* 3C-GaP: r2SCAN meta-GGA cell volume per atom 20.3 Å³ per atom [measured: volume = 20.24 Å³/atom (diffraction)]
* Heusler MnNi₂Si: r2SCAN meta-GGA cell volume per atom 11.4 Å³ per atom
* orthorhombic O3 Sr1 Ti1 in Amm2: DFT (PBE) cell volume per atom 12.4 Å³ per atom [measured: O3 Sr1 Ti1 (Pm-3m): volume = 11.85 Å³/atom (diffraction)]
* rhombohedral Al1 B3 Ga1 N5 in R3m, -0.75% biaxial strain in the (11-20) plane: PET-OMat-S (machine-learned potential) cell volume per atom 7.9 Å³ per atom
* tetragonal Al1 N1 Ta1 in P4/nmm: PET-OMat-S (machine-learned potential) cell volume per atom 13.4 Å³ per atom
* cubic Ni2 O7 Sn2 in Fd3̄m: PBE+U cell volume per atom 10.8 Å³ per atom
* orthorhombic Mg1 Te4 Zn3 in Amm2, +1.5% biaxial strain in the (001) plane: DFT (PBEsol) cell volume per atom 29.6 Å³ per atom
* cubic Ag1 Cl6 Ga1 K2 in Fm3̄m, -1.5% biaxial strain in the (111) plane: DFT (PBEsol) cell volume per atom 24.6 Å³ per atom
* 4H-Ge in P6₃/mmc, at 6 GPa: SevenNet-0 (machine-learned potential) cell volume per atom 21.5 Å³ per atom [measured: Ge (Fd-3m) at ambient pressure: volume = 22.63 Å³/atom (298 K, diffraction)]
* orthorhombic Ag1 Cl3 Li2 in Immm, +0.8% biaxial strain in the (100) plane: DFT (PBEsol) cell volume per atom 18.1 Å³ per atom
* rhombohedral Al1 Ti1 Zr2 in R3̄m, +0.8% uniaxial strain along [11-20]: EAM (force field) cell volume per atom 20.5 Å³ per atom
* SiGe in R-3m: GFN1-xTB (tight binding) cell volume per atom 23.2 Å³ per atom
* tetragonal Se2 Te1 Y2 in I4̄m2, at 2 GPa: DFT (PBE) cell volume per atom 33.0 Å³ per atom
* TaW2Co2 in I4/mmm: MACE-MPA-0 (machine-learned potential) cell volume per atom 14.2 Å³ per atom
* monoclinic Ge2 Ir3 Pd1 Si2 in Pm: DFT (PBEsol) cell volume per atom 14.9 Å³ per atom
* rhombohedral Al2 C3 Hf5 in R3̄m, -3.6% uniaxial strain along [11-20]: DFT (PBE) cell volume per atom 15.6 Å³ per atom
* tetragonal Ga2 S1 Te1 in P4/mmm, at 1 GPa: DFT-LDA cell volume per atom 20.4 Å³ per atom
* Nb2C in Fd-3m: PET-OMAD-S (machine-learned potential) cell volume per atom 14.0 Å³ per atom
* zinc-blende CdSe in F-43m: DFT (PBE) cell volume per atom 29.4 Å³ per atom [measured: CdSe (P63mc): volume = 28.05 Å³/atom (diffraction)]
* orthorhombic Al2 As1 Ga1 P2 in Imm2: GFN1-xTB (tight binding) cell volume per atom 21.9 Å³ per atom
* trigonal C4 Cr5 V1 in P3̄m1: DFT (PBEsol) cell volume per atom 9.5 Å³ per atom
* orthorhombic Co1 Fe1 Ni1 in Imm2, +3% uniaxial strain along [010]: PET-OMat-S (machine-learned potential) cell volume per atom 11.1 Å³ per atom
* trigonal Ag2 Ba1 S2 in P3̄m1: r2SCAN+D3(BJ) cell volume per atom 23.8 Å³ per atom [measured: volume = 23.97 Å³/atom (diffraction)]
* hexagonal Al1 N3 Ti2 in P6₃mc: DFT (PBE) cell volume per atom 11.7 Å³ per atom
* anatase HfO₂: DFT (PBEsol) cell volume per atom 14.0 Å³ per atom [measured: HfO2 (P21/c): volume = 11.53 Å³/atom (diffraction)]
* rhombohedral Al2 As1 P1 in R3m, +0.5% biaxial strain in the (0001) plane: DFT (PBEsol) cell volume per atom 21.8 Å³ per atom
* orthorhombic C3 Ge1 Si4 in Amm2, -2% uniaxial strain along [001]: DFT (PBEsol) cell volume per atom 12.5 Å³ per atom
* orthorhombic Al2 N2 Sc3 Ta3 in Amm2, +1% uniaxial strain along [100]: DFT (PBEsol) cell volume per atom 15.4 Å³ per atom
* orthorhombic O6 Sc1 Sr2 Ta1 in Pmm2, +1.5% uniaxial strain along [100]: PET-OMat-S (machine-learned potential) cell volume per atom 13.8 Å³ per atom
* Nb2O5 in Pbam, +0.5% uniaxial strain along [010]: CHGNet 0.3.0 (machine-learned potential) (remark: doubtful: it relaxed to a cell whose proportions differ from the given one's by over 8%) cell volume per atom 18.5 Å³ per atom [measured: unstrained Nb2O5 (C2/c): volume = 11.91 Å³/atom (diffraction)]
* trigonal C3 Ta2 Ti1 in P3̄m1: r2SCAN meta-GGA cell volume per atom 10.8 Å³ per atom
* orthorhombic Ge1 Li8 O8 Si1 in Amm2, -0.5% uniaxial strain along [010]: DFT (PBE) cell volume per atom 9.5 Å³ per atom